Calculated properties

InGa2Al3N6 in Cm by GW (G₀W₀@PBE) -> theoretical bandgap energy 3.6 eV
MgPdTe4 in P2_1/c, monoclinic by SevenNet-0 (machine-learned potential) -> formation energy from the elements -0.4 eV per atom
tungsten ditelluride (WTe2), 2D sheet by PBE0@PBE -> theoretical Eg^dir 2.101 eV
ZrOs2 in P63/mmc, at 4.5 GPa by r²SCAN -> average volume per atom 16 Å³ per atom [experiment: ZrOs2 (P63/mmc) at ambient pressure: volume 16.57 Å³/atom (diffraction)]
ordered Hf0.5Zr0.5O2 in P2_1, monoclinic, -1.6% biaxial strain in the (100) plane by PBE -> average volume per atom 12 Å³ per atom
SnPt3S4 in Pmmm, orthorhombic by PET-OMAD-S (machine-learned potential) -> lowest zone-centre optic mode frequency (negative when imaginary) -48.34 cm^-1
ordered In0.5Al0.5Sb in P3m1, trigonal, -0.5% biaxial strain in the (0001) plane by RPBE (remark: doubtful: the gap is so narrow that the bands may be crossed or inverted) -> theoretical Eg^dir 0.122 eV
SnPb2SeTe2 in P3m1, trigonal by r2SCAN+rVV10 (remark: doubtful: it includes the strain energy of another functional's geometry) -> formation energy from the elements -0.5 eV per atom
TaReSe4 in P-6m2, hexagonal, on the lattice of TiReSe4 by PBE+D3(BJ) -> average nearest-neighbor distance ⟨dNN⟩ 2.553 Å, mean Ta-site bond distance (CN = 6) 2.586 Å
LaGa3Te4 in I422, tetragonal by PET-OMat-S (machine-learned potential) -> formation energy from the elements -0.6 eV per atom
BaCdPF in P4/nmm, tetragonal by HSE06@PBE -> theoretical bandgap energy 1.9 eV
SnS in Pnma, -2.4% biaxial strain in the (010) plane by PBEsol (remark: doubtful) -> static k value 58 [experiment: unstrained SnS (orthorhombic, distorted NaCl, Pnma): static permittivity 32]
sinoite (disilicon dinitride oxide) by PBEsol -> unit-cell edge length a 8.931 Å, lattice parameter b 5.521 Å, unit-cell parameter c 4.868 Å, D_calc 2.773 g cm⁻³, average nearest-neighbor distance ⟨dNN⟩ 1.671 Å, distance from oxygen to the closest atom in its first coordination shell 1.633 Å [experiment: a = 8.891, b = 5.478, c = 4.83 Å (diffraction, on the paper's own axes), density 2.81 g/cm³ (orthorhombic, theoretical density)]
ZrSn2PtSe8 in C2/m, monoclinic by r²SCAN -> average volume per atom 26 Å³ per atom
ScAlN2 in C2/m by PBEsol -> unit-cell edge length a 10.03 Å, lattice parameter b 3.022 Å, unit-cell parameter c 5.259 Å, D_calc 4.225 g cm⁻³, average nearest-neighbor distance ⟨dNN⟩ 2.093 Å, angle β between the conventional lattice vectors a and c 99.47 deg
Y2Sc2AlN5 in R3m, rhombohedral by PBEsol -> formation energy from the elements -1.7 eV per atom